First-principles data

r²SCAN+D4 run on tetragonal Ca4BiTe2Br (space group I4/mmm, tetragonal) finished: theoretical band gap = 1.4 eV
HSE06 run on tetragonal LiY2AuO2Te2 (space group P-4m2, tetragonal), ε_[100] = +1.6%, uniaxial finished: theoretical smallest direct gap = 2.004 eV, energy relative to the unstrained cell = 1.822 meV/atom, uniaxial stress, positive in tension = 1.841 GPa
r2SCAN run on orthorhombic ordered InP0.75As0.25 (space group Amm2, orthorhombic) finished: density = 4.928 g/cm³, mean distance to the nearest neighbour = 2.568 Å, lattice constant a = 4.213 Å, lattice constant b = 8.425 Å, lattice constant c = 11.91 Å, mean distance from the In site to its 4 nearest neighbours = 2.579 Å
r²SCAN+rVV10 run on LiZnAsO4 (space group I-4) finished: theoretical band gap = 3.7 eV
r2SCAN run on CdZn3Hg2S5Se (space group Cm), +1.2% biaxial strain in the (001) plane (remark: without LO-TO splitting) finished: top optical phonon = 314 cm⁻¹
AK13 run on tetragonal SrHgF4 (space group P4/mmm, tetragonal) finished: mean electronic relative permittivity = 2.507, onset of strong absorption (10 per μm) = 4.674 eV, reflectance at 589 nm = 5.020 %, refractive index at 589 nm = 1.577, extinction coefficient at 589 nm = 0.000, refractive index at 193 nm = 1.712
r2SCAN run on trigonal ZrPt2S2Te4 (space group P3m1, trigonal), 1 GPa finished: density of states within about 0.2 eV of the Fermi level = 0.387 states/eV per atom
PBEsol run on tetragonal Ba2Al7Si (space group P-4m2, tetragonal) (remark: without LO-TO splitting) finished: top optical phonon = 351 cm⁻¹
PBEsol run on cubic SrMgTi2O6 (space group Fm-3m, cubic) finished: elastic Debye temperature = 722.6 K
LDA run on tetragonal BaCuGe3 (space group I4mm, tetragonal) finished: density of states within about 0.2 eV of the Fermi level = 0.232 states/eV per atom
vdW-DF3-opt1 run on AuAlSiSe4 (space group I-4) (remark: without LO-TO splitting) finished: top optical phonon = 412 cm⁻¹
r²SCAN+rVV10 run on tetragonal LaCuGe3 (space group I4mm, tetragonal) finished: volume = 20 Å³ per atom
WC run on TlRhF6 (space group R-3) finished: mean electron mass = 0.90 electron masses
r2SCAN run on γ-LiBO2 finished: lattice constant a = 4.175 Å, lattice constant c = 6.541 Å, density = 2.897 g/cm³, mean distance to the nearest neighbour = 1.599 Å [observed: a = 4.196, c = 6.511 Å (γ, X-ray diffraction); LiBO2 (P21/c): density 2.18 g/cm³]
SevenNet-l3i5 (machine-learned potential) run on tetragonal Hf2WRu (space group P4/mmm, tetragonal) (remark: without LO-TO splitting) finished: top optical phonon = 159 cm⁻¹
HSE06 run on tetragonal NaMgSb (space group P4/nmm, tetragonal) finished: theoretical band gap = 1.6 eV
PET-OMat-S (machine-learned potential) run on tetragonal Sr2GaAuN (space group P4/mmm, tetragonal) finished: shear modulus (Hill average) = 23.27 GPa, Young's modulus (Hill average) = 59.60 GPa, elastic constant C11 = 85.07 GPa, elastic constant C12 = 22.86 GPa, elastic constant C13 = 26.52 GPa, elastic constant C33 = 85.76 GPa
LDA run on cubic Mg3NBi (space group Pm-3m, cubic) finished: energy of formation = -0.6 eV per atom
PBEsol run on trigonal Ta3NbW2C3 (space group P3m1, trigonal) finished: resistivity at 300 K = 20 μΩ cm
PET-MAD-S 1.6 (machine-learned potential) run on orthorhombic Ga3Al3P4As2 (space group Pmm2, orthorhombic) finished: energy of formation = -0.6 eV per atom
r2SCAN run on rhombohedral KBiSe2 (space group R3m, rhombohedral), 4.5 GPa finished: theoretical smallest direct gap = 1.790 eV [observed: KBiSe2 (alloy, Fm-3m) at ambient pressure: band gap 0.84 eV (diffuse reflectance)]
r2SCAN run on hexagonal Zr3PtGa5 (space group P-62m, hexagonal) finished: volume = 17 Å³ per atom
MACE-MPA-0 (machine-learned potential) run on rhombohedral In2Al5As4Bi3 (space group R3m, rhombohedral), ε_[1-100] = +0.8%, uniaxial finished: lowest optical phonon at the zone centre (negative if imaginary) = 18.06 cm⁻¹
rVV10 run on trigonal Mn2Ga2S5 (space group P-3m1, trigonal) (remark: not the ground state) finished: energy of formation = -0.7 eV per atom
r2SCAN run on tetragonal PbGeAs2 (space group I-42d, tetragonal), with the lattice vectors of CdGeAs2 (remark: without LO-TO splitting) finished: top optical phonon = 300 cm⁻¹
PBEsol run on tetragonal MgIrCu2 (space group P4/mmm, tetragonal) (remark: without LO-TO splitting) finished: top optical phonon = 330 cm⁻¹
PET-OMat-S (machine-learned potential) run on orthorhombic Ge3C (space group Imm2, orthorhombic) finished: energy of formation = 0.6 eV per atom
r2SCAN run on monoclinic Y3Ga5O4 (space group C2, monoclinic) finished: mean distance from the Ga site to its 3 nearest neighbours = 2.582 Å
B3LYP run on ScKSe2 (space group R3m) finished: theoretical band gap = 2.9 eV
SOGGA11 run on tetragonal TaAs (space group I41md, tetragonal), ε_[001] = +1.5%, uniaxial (remark: without LO-TO splitting) finished: top optical phonon = 239 cm⁻¹ [observed: unstrained TaAs (non-centrosymmetric body-centred tetragonal, I41md): highest zone-centre phonon 260.9 cm⁻¹ (single crystal, 300 K, polarized Raman scattering)]
PBEsol+DMFT run on tetragonal CaCo2SiSb (space group I4mm, tetragonal), under biaxial strain of -2.4% in the (001) plane finished: largest lasting moment of a d shell in the paramagnet = 0.137 μB, largest instantaneous moment of a d shell = 1.360 μB, mass enhancement of the quasiparticles = 1.297
HSE06 run on monoclinic Pb3Sn3Se2Te4 (space group C2/m, monoclinic), under biaxial strain of +3% in the (010) plane finished: theoretical band gap = 0.5 eV